Formula	Symmetry	System	expt.	Theory	Remark	Result
Fe2PtNiN	P4/mmm	Co substituting for Ni, 1 in 6	-	GGA-PBEsol	-	ΔE$_{sub}$ -0.1 eV
V$_{3}$BaO$_{8}$	P2$_{1}$/m, #11	manganese substitutional on vanadium (site 1 of 3), 1 in 12	-	r2SCANh	doubtful	calculated width of the largest electronic gap close to E$_{F}$ 0.817 eV
MoO3-II	P21/m	Si substituting for O (site 3 of 3), 1 in 24	-	r2SCAN+rVV10	doubtful	total spin moment m$_{s}$ of the cell 0.444 Bohr magnetons; maximum site-projected spin moment 0.067 Bohr magnetons
Ga$_{2}$Ca$_{2}$Sr	P4/mbm, #127	lanthanum substitutional on strontium, 1 in 6	-	r²SCAN	-	lattice parameter a 8.269 Å; c-axis lattice parameter 4.368 Å; avg. dopant–NN distance (4 neighbors) 3.258 Å; atomic volume change ΔΩ/Ω$_{0}$ -0.730 %
powellite (calcium molybdate)	-	potassium substitutional on molybdenum, 1 in 8	undoped CaMoO4 (I41/a): band gap = 4.76 eV (single crystal, optical absorption edge)	HSE	doubtful	calculated width of the largest electronic gap close to E$_{F}$ 2.700 eV
Ni$_{2}$W$_{3}$N	P4$_{1}$32, #213	carbon substitutional on nitrogen, 1 in 4	-	GGA-PBEsol	-	density of electronic states g(E) within roughly 0.4 eV on either side of the Fermi level 0.630 states/eV per atom
WFe2Al	P4/mmm	-	-	EAM (force field)	-	Hill-averaged shear modulus G$_{H}$ 61.09 GPa; Young's modulus E in the Hill approximation 160.6 GPa; second-order elastic constant C$_{11}$ 225.5 GPa; second-order elastic constant C$_{12}$ 123.7 GPa; second-order elastic constant C$_{13}$ 116.4 GPa; second-order elastic constant C$_{33}$ 161.0 GPa
YCuSTe	P21/c	(100) surface, 12.4 Å film	-	GGA-PBEsol	-	E$_{vac}$ − E$_{VBM}$ 4.2 eV
TaZr$_{2}$SiC$_{4}$	P3m1, #156	-	-	r²SCAN	-	density of electronic states g(E) within roughly 0.4 eV on either side of the Fermi level 0.306 states/eV per atom
WUC$_{2}$	Pnma, #62	(100) surface, 11.2 Å film	-	r2SCAN+rVV10+SOC	doubtful: it includes the strain energy of another functional's geometry	surface formation energy 3.9 J/m²
Bi$_{2}$MnMgS$_{4}$Cl$_{2}$	C2/m, #12	-	-	N12-SX	not the ground state	calculated band-gap energy 2.2 eV
ZrP2S6	P42/m	Pb substituting for P, 1 in 8	-	r²SCAN	-	c-axis lattice parameter 9.496 Å; avg. dopant–NN distance (4 neighbors) 2.610 Å; atomic volume change ΔΩ/Ω$_{0}$ 6.457 %
T′-lanthanum cuprate	-	germanium substitutional on oxygen (6-fold site), 1 in 20	-	SG4	-	density of electronic states g(E) within roughly 0.4 eV on either side of the Fermi level 0.145 states/eV per atom
VZrHf$_{2}$N$_{4}$	R3m, #160	tantalum substitutional on hafnium (site 2 of 2), 1 in 8	-	r²SCAN	doubtful: it includes the strain energy of another functional's geometry	ΔE$_{sub}$ 1.4 eV
SnNiRh$_{2}$	Fm$\bar{3}$m, #225	(110) surface, 4.3 Å film	-	optPBE-vdW	-	total magnetic moment per atom 0.4 μ_B/atom
Ni$_{3}$PdPt$_{4}$Ge$_{8}$	Cm, #8	copper substitutional on nickel (site 3 of 3), 1 in 6	-	vdW-DF-cx	doubtful: it includes the strain energy of another functional's geometry	ΔE$_{sub}$ 0.9 eV